{"compound": "As1 H1 Li4", "space_group": "I4₁/a", "system": "uniaxial strain ∥ [001]: -2.25%, transverse dimensions constant", "method": "revPBE", "average electron effective mass [mₑ]": 0.33}
{"compound": "FeMn2CSn", "space_group": "P4/mmm", "method": "SevenNet-0 (machine-learned potential)", "lowest zone-centre optic mode frequency (negative when imaginary) [cm-1]": 69.30}
{"compound": "GaAl2PAs2", "space_group": "P3m1", "system": "+2.25% biaxial strain in the (0001) plane, other dimensions held", "method": "CHGNet 0.3.0+D3(BJ) (machine-learned potential)", "E_strain [meV atom⁻¹]": 9.509, "mean in-plane normal stress in the tension-positive convention [GPa]": 2.891}
{"compound": "Ba1 C1 O3", "space_group": "Pnma", "expt.": "formation enthalpy = -2.5212 eV/atom (witherite, 298 K)", "method": "PBEsol+D3(BJ)", "remark": "doubtful: it includes the strain energy of another functional's geometry", "E_f [eV atom⁻¹]": -2.29}
{"compound": "Ge1 Si1", "space_group": "R3̄m", "system": "+1% equibiaxial strain in (0001)", "expt.": "Si0.5Ge0.5 (diamond-type random alloy, Fd-3m): highest zone-centre phonon = 490 cm⁻¹ (film, 300 K, Raman scattering)", "method": "GFN1-xTB (tight binding)", "remark": "without LO-TO splitting", "ω_max(Γ) [cm-1]": 388}
{"compound": "Sr2RuNbO6", "space_group": "I4/m", "method": "DFT-PBE", "density of electronic states g(E) within roughly 0.2 eV on either side of the Fermi level [states/eV per atom]": 0.336, "DOS spin polarization near E_F [%]": -85.54, "maximum local spin moment [μ_B]": 0.768}
{"compound": "HgTe", "space_group": "F-43m", "expt.": "volume = 33.70 Å³/atom (diffraction)", "method": "DFT (r2SCAN)", "remark": "doubtful", "volume [Å^3/atom]": 35.6}
{"compound": "Cd2 Mg1 Se2 Te1", "space_group": "P3m1", "method": "DFT-PBE", "harmonic mean of the directional hole effective masses [mₑ]": 0.279}
{"compound": "Ga1 In1 P1 Sb1", "space_group": "P3m1", "system": "+1% equibiaxial strain in (0001)", "method": "DFT-PBEsol", "lattice parameter a [Å]": 4.267, "unit-cell edge length c [Å]": 6.929, "crystal density [g cm⁻³]": 5.126, "average nearest-neighbor distance [Å]": 2.492, "min. Ga–1NN distance [Å]": 2.372, "maximum distance from Ga to its first-shell neighbors [Å]": 2.633}
{"compound": "Co2 Fe1 Ni1", "space_group": "P4/mmm", "method": "DFT-PBE", "net magnetic moment μ [Bohr magnetons per atom]": 1.65}
{"compound": "C1 Hg1 Ru3", "space_group": "Pm3̄m", "system": "uniaxial strain ∥ [110]: -3%", "method": "DFT-PBE", "volume [Å^3/atom]": 13.7}
{"compound": "Au10 Bi1 In1", "space_group": "C2", "system": "-1.5% equibiaxial strain in (100)", "method": "PET-OMat-S (machine-learned potential)", "volume [Å^3/atom]": 19.1}
{"compound": "Pd1 Ru1 Si2", "space_group": "Pmn2₁", "method": "PET-OMat-S (machine-learned potential)", "volume [Å^3/atom]": 14.2}
{"compound": "Br1 Cl1 Na2", "space_group": "R3̄m", "system": "+2% equibiaxial strain in (101̄0), other strain components zero", "method": "DFT-PBE", "E_strain [meV atom⁻¹]": 2.171, "mean in-plane normal stress in the tension-positive convention [GPa]": 0.932}
{"compound": "MoNiSi", "space_group": "F-43m", "method": "DFT-PBE", "lattice parameter a [Å]": 5.604, "crystal density [g cm⁻³]": 6.897, "average nearest-neighbor distance [Å]": 2.427}
{"compound": "Ge1 Sn1", "space_group": "R3̄m", "system": "-3% equibiaxial strain in (112̄0)", "method": "DFT-PBEsol", "density of electronic states g(E) within roughly 0.2 eV on either side of the Fermi level [states/eV per atom]": 0.191, "mean carrier speed at the Fermi energy [10⁵ m/s]": 4.755, "E_strain [meV atom⁻¹]": 14.90, "mean in-plane normal stress in the tension-positive convention [GPa]": -2.656}